When Ag12AlSiSb2 in Fmm2 is calculated with DFT-PBE, the density of states within about 0.4 eV of the Fermi level is 0.259 states/eV per atom.

When the (10-10) face of Ti2NbAl3 in P-3m1 (3.9 Å thick film) is calculated with DFT-PBE, the work function is 4.1 eV.

We ran DFT-PBE on the (110) face of NiPdSi in F-43m (5.9 Å thick film) and found that its work function is 4.7 eV.

When Y incorporated on the Sr sublattice (Y_{Sr}) in SrH4O3 in Pmc2_1 (1-in-4 replacement) is calculated with DFT (LDA) (remark: doubtful), the net spin moment of the cell is 0.001 μB and the largest spin moment on one atom is 0.000 μB.

We ran DFT (r2SCAN) on Nb incorporated on the Hf sublattice (Nb_{Hf}) in rock-salt HfN in Fm-3m (1-in-27 replacement) and found that its density of states within about 0.4 eV of the Fermi level is 0.284 states/eV per atom.

When EuInCdSb2 in P3m1 is calculated with LDA (VWN), the magnetic moment is 1.4 μB per atom.

We ran DFT (LDA) on a neutral vacancy on the Al sublattice (V_{Al}) in ordered In0.5Al0.5N in I-42d (calculated in a cell of 32 atoms) and found that its net spin moment of the cell is 3 μB and its largest spin moment on one atom is 0.706 μB.

We ran DFT-PBEsol on the (10-10) surface of wurtzite CdO in P63mc (9.4 Å film) and found that its electron affinity is 5.3 eV.

When Ca2Pt3O8 in R-3m is calculated with DFT-PBE, the volume is 14 Å³ per atom. Experimentally, it has a volume of 13.13 Å³/atom (diffraction).

When the (100) face of TiSi in Cmmm (10.9 Å thick film) is calculated with DFT (LDA) (remark: doubtful: the k-mesh, or the interpolation on it, may be too coarse), the density of states within about 0.2 eV of the Fermi level is 0.686 states/eV per atom.

We ran optB88-vdW on the (100) face of collapsed tetragonal CaFe2As2 in I4/mmm (7.9 Å thick film) (remark: doubtful: it includes the strain energy of another functional's geometry) and found that its surface energy is 1.7 J/m².

We ran DFT-PBE on a neutral vacancy on the K sublattice (V_{K}) in K2PtH6 in Fm-3m (calculated in a cell of 36 atoms) and found that its calculated widest gap near the Fermi level is 3.785 eV and its calculated gap between filled and empty levels is 0.000 eV.

We ran DFT (LDA) on Al2B2PN3 in P-6m2 and found that its density of states within about 0.4 eV of the Fermi level is 0.083 states/eV per atom and its highest zone-centre vibration of the computed cell is 904.7 cm⁻¹.

When ordered In0.5Ga0.5AlO3 in P-3m1 is calculated with DFT-PBE, the calculated smallest direct gap is 2.876 eV.

We ran PET-MAD-S 1.6+D3(BJ) (machine-learned potential) on ordered HfSe0.5S1.5 in Cm and found that its volume is 23 Å³ per atom.

When a two-dimensional crystal of ordered Sn0.5Ge0.5Te0.5Se0.5 is calculated with hybrid DFT (HSE06) (remark: doubtful: it includes the strain energy of another functional's geometry), the energy of mixing from SnGeSe2 and SnGeTe2 as such sheets is 13.13 meV/atom.

We ran DFT-PBEsol on the (110) face of MnCoNi2 in F-43m (5.9 Å thick film) (remark: doubtful) and found that its density of states within about 0.2 eV of the Fermi level is 1.179 states/eV per atom.

When Pb2FeTaO6 in P4/mmm is calculated with hybrid DFT (HSE06) (remark: not the ground state), the largest spin moment on one atom is 4.038 μB. Measurements on Pb2FeTaO6 (alloy, R3m) find an ordered moment of 3.08 μB (for Fe, 10 K, neutron powder diffraction).

When a neutral Zr-on-Ru antisite in B2 ZrRu in Pm-3m (32-atom cell) is calculated with r²SCAN+D3(BJ)-ATM, the density of states within about 0.4 eV of the Fermi level is 0.448 states/eV per atom.

We ran r²SCAN+D3(BJ) on a neutral O vacancy (site 4 of 4) in CdSn5O6 in Pmm2 (24-atom cell) and found that its mean outward shift of the defect site's first shell of neighbours is -0.119 Å and its largest shift of a host atom is 0.541 Å.

We ran PBE+D3 on the (001) face of Ag in Fm-3m (16.2 Å thick film) and found that its work function is 4.3 eV. As measured, it has a work function of 4.64 eV (fcc, single crystal, (001) face).

When TaWSe2Te2 in P3m1 (biaxially strained by +2% in the (0001) plane) is calculated with optB88-vdW (remark: doubtful), the density of states within about 0.4 eV of the Fermi level is 0.405 states/eV per atom.

When the (001) surface of NiWO4 in P2/c (9.8 Å film) is calculated with DFT-PBEsol, the mean distance to the nearest neighbour is 1.855 Å, the distance between the film's outermost nuclei is 9.046 Å and the shortest distance between two atoms is 1.777 Å.

When neutral interstitial O (O_{i}) in alpha-cristobalite SiO2 in P4_12_12 (calculated in a cell of 24 atoms) is calculated with HSE06@PBE, the calculated widest gap near the Fermi level is 6.795 eV and the calculated gap between filled and empty levels is 6.795 eV. In the lab, undoped SiO2 (P3221) shows an optical gap of 9.65 eV (low-loss EELS onset).

We ran DFT-PBEsol on the (11-20) face of ordered Ga0.2Al0.8P0.2Sb0.8 in R3m (4.3 Å thick film) and found that its ionization energy is 5.2 eV.

We ran PET-OMat-S (machine-learned potential) on InAl2P3 in P3m1 and found that its formation energy is -0.5 eV per atom.

We ran SevenNet-0 (machine-learned potential) on the (100) face of In3PAsSb in Imm2 (4.4 Å thick film) and found that its surface energy is 0.3 J/m².

We ran DFT (LDA) on a two-dimensional crystal of SnBiSbTe4 in R3m (1L nanosheet) and found that its ionization energy is 5.1 eV.

We ran r²SCAN+rVV10 on ZrMoSeTe3 in Pm and found that its calculated band gap is 0.0 eV.

When the (110) face of rock-salt SrS (8.5 Å thick film) is calculated with DFT (r2SCAN), the mean distance to the nearest neighbour is 2.894 Å, the distance between the film's outermost nuclei is 6.323 Å and the shortest distance between two atoms is 2.879 Å.

When In2GaAl2P5 in Cm is calculated with HSE06@PBE, the calculated band gap is 1.9 eV.

When half-Heusler LaPtBi is calculated with DFT-PBEsol, the volume is 27 Å³ per atom.